r2SCAN predicts that PtPb2O6 (space group #58) has a magnetic moment per atom of 0.00 μB per atom.

r2SCAN+rVV10 predicts that Cd4HgTe5 (space group #160) has a K0 of 43 GPa.

r2SCANh predicts that TaLu3O7 (space group #20) has a cell volume per atom of 12.7 Å^3/atom.

r2SCAN+DMFT at 600 K predicts that RhAs2O6 (space group #136) (remark: with mostly assumed scattering) has an electronic thermal conductivity κe in the paramagnetic state at 600 K from DMFT of 14.8 W/(m·K).

AMSET without the carriers' screening of phonons (r2SCAN's bands fitted to HSE06's, with spin-orbit coupling) gives LaSb3S6 (space group #11) an AMSET electron drift mobility at T = 300 K of 23 cm²/Vs, an AMSET power factor at 300 K and optimal electron doping of 2.5 μW/(cm K²), an AMSET thermopower at n = 10¹⁹ cm⁻³ and T = 300 K of -242 μV K⁻¹, a peak dimensionless figure of merit for electron carriers at 300 K with an assumed phonon thermal conductivity κph of 0.07, an electron mobility μe at 300 K along the second-highest-mobility axis (AMSET) of 19 cm²/Vs and an electron POP scattering rate at 300 K (undoped crystal) of 145.7 per ps.

r2SCAN+rVV10 gives SiAsSe (space group #2) a density of 4.02 g/cm3, a decomposition energy (negative if stable) of 63 meV atom⁻¹ and a cohesive energy (E_coh) of 3.78 eV/atom.

r2SCAN, intrinsic part, bands filled at 300 K gives Zr3Hf2N4 (space group #12) a spin-Hall conductivity (SHC) at the r²SCAN level of -332 ħ/e S/cm and a collinear spin Hall conductivity from r2SCAN with spins parallel to the spin current of 197 ħ/e S/cm.

r2SCAN predicts that Sc4S3 (space group #65) has a ρ(300 K) for 8 nm × 8 nm wire (r2SCAN, SOC-corrected where applicable) of 57.9 μΩ-cm, an electron Drude lifetime τD at T = 300 K from r2SCAN, with spin–orbit correction if any of 12.0 fs, a Ziman resistivity ρe-ph at T = 77 K (r²SCAN plus SOC correction, if any) of 5.81 μΩ-cm, a Drude plasma frequency from r2SCAN, SOC-corrected where applicable of 2.92 eV, a d ln ρe-ph/dT at T = 300 K (r2SCAN, SOC-corrected where applicable) of 0.382 % per K and a resistivity along the most resistive direction divided by that along the least resistive (r²SCAN, any spin-orbit correction included) of 1.83.

r2SCAN predicts that Sr2NiSi3 (space group P-62m) has a shear modulus G of 34 GPa and a modulus of elasticity in tension of 86 GPa.

r2SCAN+rVV10 gives Sn2TlTe3 (space group #164) a K0 of 39 GPa.

HSE06, on the structure from r2SCAN+U, of the electrons alone, at long wavelengths predicts that VNbO4 (space group #12) has a birefringence Δn of 0.084 and an index of refraction of 2.146.

r2SCAN+rVV10, for the best-conducting or the mean polarisation gives SnCu2Th2 (space group #127) (remark: above a zero of ε1 at 0.98 eV that is too damped to count) a lowest plasmon energy for the electric field along the most conductive direction or averaged over directions of 13.89 eV.

HSE06 gives NbCu3Te2S2 (space group #35) a theoretical minimum direct band gap of 2.12 eV.

HSE06+D3 predicts that cinnabar (HgS) (space group #154) has a highest Γ-point phonon frequency without LO–TO splitting (HSE06) of 350 cm-1, a HSE06 Raman efficiency of the most intense line above 50 cm⁻¹ of 6276.0 10⁻⁹ per cm and steradian, a fraction of the total integrated Raman intensity in the strongest peak (HSE06) of 69 %, a total Raman scattering efficiency above 50 cm⁻¹ (HSE06, LO modes excluded) of 9113.6 10⁻⁹ per cm and steradian and a position of the strongest Raman peak (HSE06) of 261 cm-1. Experiment gives it a highest zone-centre phonon of 342 cm⁻¹ (Raman and infrared spectroscopy).

r2SCAN gives Ag5YSr2Se6 (space group #12) an E_form of -1.15 eV/atom.

r2SCAN+rVV10 gives the zinc-blende ZnPo(331) surface (remark: may be polar) a surface energy per unit area of 0.48 J m⁻².

HSE06 gives V4MgO10 (space group #38) a cell volume per atom of 13.5 Å^3/atom.

HSE06 gives kalsilite AlKSiO4 (space group #159) a theoretical bandgap of 6.30 eV.

PBEsol, harmonic predicts that double perovskite InBa2SbO6 has a lowest Γ-point optical phonon frequency (PBEsol, negative if imaginary) of -65 cm-1, a GGA-PBEsol frequency of the top Gamma-point phonon excluding the LO shift of 737 cm-1, a lowest phonon frequency at cell-doubling q-points (PBEsol, negative if imaginary) of 54 cm-1, a most negative phonon frequency (PBEsol, 0 if no imaginary modes) of -65 cm-1, a maximum phonon frequency (PBEsol) of 737 cm-1 and an octahedral tilt mode frequency (PBEsol, negative if imaginary) of -65 cm-1.

HSE06 predicts that CdMg4Se5 (space group #82) has a theoretical bandgap of 3.15 eV.

r2SCAN with the gap of HSE06, with independent particles predicts that kesterite SnBeCu2Se4 has a max. principal RI (λ = 1550 nm) of 3.14.

r2SCAN predicts that SnNbCo2 (space group #225) has a shear modulus G of 86 GPa and a modulus of elasticity in tension of 223 GPa.

r2SCAN predicts that La2Mo3O12 (space group C2/c) has a phononic thermal conductivity κph parallel to the crystallographic a axis at 300 K from the BTE at the r2SCAN level of 1.67 W/(m·K), a lattice contribution to the thermal conductivity along b at 300 K (Boltzmann transport, r2SCAN meta-GGA) of 1.34 W/(m·K), a lattice thermal conductivity κL in the c direction at 300 K from the phonon BTE with the r2SCAN functional of 1.26 W/(m·K), a phonon MFP at 50% of cumulative κL at 300 K from the Boltzmann transport equation with r2SCAN of 9.8 nm, a mean κ_lat at 300 K with no phonon–isotope scattering (r2SCAN phonon BTE) of 1.43 W/(m·K) and a proportion of heat-carrying phonon scattering due to four-phonon interactions in an r2SCAN BTE calculation at 300 K of 14.6 %.

r2SCAN+rVV10 predicts that RbHg2In4 (space group Cmmm) has a density of 7.97 g/cm3, a decomposition energy (negative if stable) of 18 meV atom⁻¹, a cohesive energy (E_coh) of 2.01 eV/atom and a density of states at the Fermi level of 0.34 per eV per atom.